Au2AgSn (P-6m2, no. 187), (11-20) slab, 8.3 Å film; DFT-PBE; vacuum work function 4.3 eV
zinc-blende AlN, (110) slab, 9.3 Å film; RPBE; E_surf 2.0 J m⁻²
Al2PSb (P3m1, no. 156); DFT (r2SCAN); atomic volume 25 Å^3/atom
TaVRu2 (P4/mmm, no. 123), (110) slab, 6.2 Å film; DFT-PBEsol; average DOS within approximately ±0.2 eV of the Fermi level 1.044 states/eV per atom
In2AlGa2As5 (P1); DFT (LDA); atomic volume 24 Å^3/atom
Na2SeO4 (Fddd, no. 70), Se_i^×, 28-atom cell; HSEsol; theoretical widest gap in the density of states around EF 3.704 eV; theoretical occupied-unoccupied gap 3.704 eV
Au (Fm-3m), (001) surface, 8.3 Å film; DFT (r2SCAN); vacuum work function 5.1 eV; vs measured: work function 5.47 eV (fcc, single crystal, (001) face)
alpha-quartz GeO2 (P3_221, no. 154), N_O, 16.7% N; DFT-PBEsol; total spin moment per cell 1 μ_B
CuZr (R-3m, no. 166); DFT (r2SCAN); average DOS within approximately ±0.4 eV of the Fermi level 1.092 states/eV per atom
InSbTe3 (R3m, no. 160), atomically thin sheet, 1 layer; optB88-vdW (remark: doubtful); ionization energy 4.2 eV
AuCo3Sn4 (P2/m); DFT-PBE; average DOS within approximately ±0.4 eV of the Fermi level 0.737 states/eV per atom
AlGaO3 (P-1), Pb substituting for Al, 1 in 6; DFT-PBEsol; lattice parameter a 3.060 Å; b-axis length 5.838 Å; c 6.317 Å; average distance from the dopant site to its 4 nearest neighbors 2.142 Å; atomic volume change ΔΩ/Ω0 5.415 %
Ga2TeSe (P6_3mc, no. 186); revTPSS; reciprocal of the direction-averaged inverse hole effective mass 0.272 mₑ
Hf2ZrSe6 (R-3, no. 148), atomically thin sheet, 2 layers; DFT (LDA); ionization energy 5.7 eV
TiO2-II, (100) slab, 6.8 Å film; DFT (LDA); average nearest-neighbor distance ⟨dNN⟩ 1.829 Å; slab thickness d between the centres of the outermost atoms 6.529 Å; shortest nearest-neighbor distance 1.766 Å
ZrTiO4 (Pmn2_1, no. 31), (100) slab, 7.8 Å film; PBE+U; theoretical electronic band gap 4.1 eV; vs measured: bulk ZrTiO4 (alloy, Pbcn): band gap 3.65 eV (diffuse reflectance at room temperature)
ThRhAl (P-62m), (10-10) surface, 12.3 Å film; DFT (r2SCAN); E_surf 1.5 J m⁻²
WMo2 (C2/m), (010) surface, 4.4 Å film; SevenNet-l3i5 (machine-learned potential); E_surf 2.5 J m⁻²
SnSe2, atomically thin sheet; GLLB-SC; theoretical electronic band gap 1.6 eV
trigonal LiNbO3, (11-20) slab, 5.1 Å film; DFT-PBEsol; theoretical electronic band gap 3.6 eV; vs measured: bulk LiNbO3 (trigonal, R3c): band gap 4.2 eV (single crystal)
AgCoAl (I4mm, no. 107); DFT (LDA) (remark: doubtful: it includes the strain energy of another functional's geometry); ΔHf -0.1 eV/atom
RbFeS2 (C2/c), (001) surface, 4.8 Å film; hybrid DFT (HSE06) (remark: doubtful: this k-mesh is coarse for a metal); conduction band minimum below the vacuum level 4.4 eV
GeHf3O8 (P-4m2, no. 115), V_Hf^× (site 2 of 2), 24-atom cell; DFT-PBEsol; average displacement of first-nearest-neighbor atoms away from the defect site -0.071 Å; displacement d_max of the most displaced host atom 1.104 Å
InGaPAs (R3m, no. 160), (11-20) slab, 8.3 Å film; DFT (LDA); conduction band minimum below the vacuum level 4.1 eV